Simulation summary

Gd(NO₃)(OH)₂ in P2₁, #4 (r2SCAN+rVV10 optimized structure) was studied in PBE0, where its calculated minimum vertical gap between the valence and conduction bands equals 6.38 eV.
Within HISS, SrB6 in Pm-3m (on the r2SCAN structure) is found to have a calculated minimum vertical gap between the valence and conduction bands of 0.60 eV. As measured, SrB6 (Pm-3m) has a band gap of 1.15 eV (cubic hexaboride, single crystal, ARPES).